Al4PAs3 (Pmm2) by GFN1-xTB (tight binding) → volume 21.5 Å³ per atom
4Hb-TaS₂, -1.5% biaxial strain parallel to (112̄0) by r2SCAN+D3(BJ) → volume 18.7 Å³ per atom; vs measured: unstrained TaS2 (Fmm2): volume = 35.06 Å³/atom (diffraction)
LaRh3Ga2 (P6/mmm) by r2SCAN+SOC → volume 17.5 Å³ per atom
TaRuCoZn (F4̄3m, no. 216) by DFT (r2SCAN) → volume 13.6 Å³ per atom
Sr2YAgF8 (I4/mmm) by r2SCAN+D3(BJ)-ATM → volume 15.1 Å³ per atom
TiWSi₄ (F222, no. 22) by DFT (LDA) → volume 13.3 Å³ per atom
CsAgO₂ (C2/c, no. 15) by DFT (PBEsol) → volume 24.0 Å³ per atom
Ti₆PdSb₂ (P6̄2m, no. 189) by optB86b-vdW → volume 17.9 Å³ per atom
TiTeHI (R3m) by DFT (LDA) → volume 19.2 Å³ per atom
NaCdIrH6 (F-43m), at 7.5 GPa by DFT (r2SCAN) → volume 8.4 Å³ per atom
infinite-layer CaCuO₂, [100] axis strained uniaxially by +2% by DFT (PBEsol) → volume 11.6 Å³ per atom
Li₂ScTlS₂Se₂ (P1, no. 1) by DFT (r2SCAN) → volume 25.1 Å³ per atom
PtAuIn₂ (P3̄m1, no. 164) by DFT (PBEsol) → volume 21.0 Å³ per atom
Tl₃Ga₃SeS₂Te₃ (P1, no. 1) by DFT (LDA) → volume 26.6 Å³ per atom
Zn₂Pb₂Bi₃As (C2, no. 5) by DFT (LDA) → volume 31.3 Å³ per atom
Rb₂Sc₂F₄Br₃Cl (I4mm, no. 107), -4.5% biaxial strain parallel to (001) by MACE-MPA-0 (machine-learned potential) → volume 24.0 Å³ per atom